Calculated properties

Task: estimate the PBE0 result for S on O's site next to Sr on Hf's site in monoclinic HfO2 (space group P21/c) (remark: S_O–Sr_Hf(+4) may not be converged; the host may rearrange around Sr_Hf(0)).
Answer: pairing energy ((S_O–Sr_Hf)⁺⁴ formed from S_O⁺⁴ + Sr_Hf⁰, positive = bound) 3.74 eV

Q: What does HSE06 give for the (110) surface of Bi₂MoO₆ (space group No. 64) (O-terminated, with Bi, O and MoO₂ beneath, from the bulk band edges)?
A: The E_vac − E_VBM is 7.50 eV.

Task: estimate the r2SCAN result for the Ge–Ni antisite pair in Ni₇Ge (space group No. 225) (charge: 0).
Answer: formation energy of a close antisite pair 0.36 eV

Experiment gives CuSCN (R3m) a band gap of 3.6 eV (beta, hexagonal (rhombohedral), powder, UV-visible absorption).
Q: What does r2SCAN give for rhombohedral β-cuprous thiocyanate?
A: The theoretical energy gap is 2.39 eV.

Task: estimate the r²SCAN+rVV10 with HSE06 band edges result for antisite sulfur on the mercury sublattice in ordered Hg₀.₇₅Cd₀.₂₅S (space group No. 121) (on the 2a site, fractional coordinates 0, 0, 0) (remark: further charges may be stable).
Answer: ZPL (e⁻ capture at q = +2) 0.58 eV, Franck–Condon shift for electron capture at charge +2 0.58 eV, average vibrational quantum for electron capture by a centre of charge +2 19 meV and classical activation energy for non-radiative electron capture by a centre of charge +2 0.00 eV

Q: What does r2SCAN give for the (022̄1) surface of Ca₂Ti₇O₁₆ (space group No. 148) (O-terminated, with 3 O and Ti beneath)?
A: The surface energy σ is 1.01 J/m2.

Q: What does r²SCAN+rVV10 with HSE06 band edges give for a missing selenium atom in CuHgSeBr (space group No. 51) (Δμ from equilibrium with the host's decomposition products) (remark: further charges may be stable)?
A: The defect formation energy at the valence band maximum (q = 0) is 0.96 eV, the defect formation energy at the valence band maximum (q = -1) is 2.75 eV and the defect formation energy at the valence band maximum (q = -2) is 4.08 eV.

Task: estimate the PBE0 result for a pair made of gallium replacing tin and tantalum replacing tin in rutile tin(IV) oxide (space group No. 136).
Answer: (+1/0) charge transition level above the VBM 0.73 eV

Task: estimate the r2SCAN result for the (010) surface of La3Pt4Ga2 (space group C2/m) (ending in La3Pt4Ga2 over La3Pt4Ga2).
Answer: scalar surface stress ½ Tr f (positive if tensile) 1.3 N/m

Task: estimate the r²SCAN+U result for the (213̄4) surface of La₃MoO₆ (space group No. 148) (LaO-terminated, with LaO and O beneath).
Answer: site-projected magnetic moment of the outermost Mo atoms 1.61 μB

Q: What does HSE06 give for gadolinium replacing lead in galena (lead monosulfide) (space group No. 225) (remark: further charges may be stable; 4f levels left out)?
A: The (+1/0) charge transition level above the VBM is 0.81 eV and the (+1/0) charge transition level below the CBM is 0.00 eV.

Task: estimate the r2SCAN result for the (0001) surface of Y₃NiAl₃Ge₂ (space group No. 189) (Al₃Ge₂-terminated, with Y₃Ni beneath and, on the other side, Y₃Ni-terminated, with Al₃Ge₂ beneath).
Answer: mean E_surf 1.78 J/m2 and mean direction-averaged surface stress (tensile positive) 2.3 N/m

Task: estimate the r²SCAN with HSE06 band edges result for antimony replacing germanium in chalcopyrite-type zinc germanium diphosphide.
Answer: FWHM at 300 K of the luminescence from hole capture by a centre of charge 0 0.32 eV

Q: What does r²SCAN+rVV10 with HSE06 band edges give for antimony replacing germanium in Ba₂GeS₄ (space group No. 62) (in the growth regime where the defect forms most readily) (remark: The perfect crystal gains by a distortion that a defect or a carrier set off in another calculation, so it is probably unstable at 0 K, and these numbers are for the undistorted form)?
A: The formation energy for EF in the middle of the band gap is 1.11 eV.

Q: What does r²SCAN with HSE06 band edges give for Mg on Ca's site in CaSeO4 (space group I41/a) (in equilibrium with the phases into which the crystal would decompose) (remark: further charges may be stable)?
A: The formation energy for EF in the middle of the band gap is 1.16 eV.

Task: estimate the r²SCAN with HSE06 band edges result for nitrogen replacing sulfur in BiRhS (space group No. 198) (in the growth regime where the defect forms most readily).
Answer: formation energy for EF in the middle of the band gap 3.58 eV

Task: estimate the r2SCAN result for the (102) surface of AgCuIn₂S₄ (space group No. 121) (S-terminated, with AgCuIn₂S₂ beneath, from the bulk band edges).
Answer: E_vac − E_VBM 5.40 eV

Q: What does r2SCAN give for a self-trapped hole in Ag2GaBO4 (space group I-4)?
A: The E_trap is 0.61 eV, the energy level above the valence band maximum is 1.40 eV, the lattice deformation energy is 0.79 eV and the hopping activation energy Ea is 0.29 eV.

Task: estimate the HSE06 result for Sr on La's site next to a vacancy of La in rhombohedral LaAlO3 (space group R-3c) (remark: Sr_La–v_La(+1) has rearranged away from the named sites; the host may rearrange around Sr_La–v_La(+1); a lower state of Sr_La–v_La(+1) may be missing).
Answer: pairing energy ((Sr_La–v_La)⁺¹ formed from Sr_La⁰ + v_La⁺¹, positive = bound) 1.29 eV

Q: What does r2SCAN give for the (010) surface of Ca₂SnO₄ (dicalcium stannate) (space group No. 55) (O-terminated, with Ca beneath)?
A: The surface energy σ is 1.44 J/m2.

Task: estimate the r²SCAN with HSE06 band edges result for magnesium replacing scandium in Sc₂(CN₂)₃ (scandium carbodiimide) (space group No. 167) (Δμ from equilibrium with the host's decomposition products) (remark: further charges may be stable).
Answer: defect formation energy at the valence band maximum (q = 0) 2.17 eV and defect formation energy at the valence band maximum (q = -1) 3.18 eV

Task: estimate the r²SCAN+rVV10 with HSE06 band edges result for nitrogen replacing phosphorus in rock salt lanthanum monophosphide (space group No. 225) (in the growth regime where the defect forms most readily).
Answer: defect formation energy at the valence band maximum (q = +2) 1.60 eV and defect formation energy at the valence band maximum (q = 0) 1.07 eV

Task: estimate the HSE06 result for the (201̄) surface of X2-lutetium monosilicate (O-terminated, with O beneath, from the bulk band edges).
Answer: E_vac − E_VBM 7.63 eV

Q: What does HSE06 give for neodymium replacing indium in CuInGeSe₄ (space group No. 82) (remark: 4f levels left out)?
A: The (0/-2) charge transition level above the VBM is 1.69 eV and the (0/-2) charge transition level below the CBM is 0.05 eV.

Task: estimate the r2SCAN result for the (01-12) surface of alpha-AgGaO2 (space group R-3m) (ending in O over AgGa, from the bulk band edges).
Answer: electron affinity 4.64 eV

Q: What does r²SCAN with HSE06 band edges give for magnesium replacing gallium in ordered Ga₀.₂₅Al₀.₇₅N (space group No. 215) (in the growth regime where the defect forms most readily) (remark: further charges may be stable)?
A: The defect formation energy at the valence band maximum (q = 0) is 2.16 eV and the defect formation energy at the valence band maximum (q = -1) is 3.29 eV.

Q: What does r²SCAN+rVV10 with HSE06 band edges give for antisite silicon on the tin sublattice in ordered MgSn₀.₅Si₀.₅As₂ (space group No. 82) (in the growth regime where the defect forms most readily)?
A: The defect formation energy at the valence band maximum (q = +2) is 1.11 eV, the defect formation energy at the valence band maximum (q = 0) is 0.14 eV and the defect formation energy at the valence band maximum (q = -2) is 4.51 eV.

Task: estimate the r²SCAN with HSE06 band edges result for fluorine replacing oxygen in double perovskite Sr₂SmSbO₆ (4e site (0.18, 0.03, 0.27)) (remark: 4f levels left out).
Answer: (+1/-1) charge transition level above the VBM 4.17 eV and (+1/-1) charge transition level below the CBM 1.46 eV

Q: What does HSE06 give for the (101̄4) surface of NaN₃ (sodium azide) (space group No. 166) (N-terminated, with NaN beneath, from the bulk band edges)?
A: The E_vac − E_VBM is 6.36 eV.

Task: estimate the r²SCAN with HSE06 band edges result for interstitial Mo in Si2ON2 (space group Cmc21) (in the growth that favours it most) (remark: further charges may be stable).
Answer: defect formation energy at the valence band maximum (q = -2) 16.31 eV, defect formation energy at the valence band maximum (q = -3) 21.88 eV and defect formation energy at the valence band maximum (q = -4) 28.54 eV

Q: What does HSE06 give for the (101) surface of LaY(AsO4)2 (space group I-4) (ending in La over O, from the bulk band edges)?
A: The electron affinity is 0.07 eV.

Q: What does r2SCAN give for the (100) surface of Ba2ZnWO6 (space group Fm-3m) (ending in O over 2 Ba, from the bulk band edges)?
A: The E_vac − E_VBM is 4.09 eV.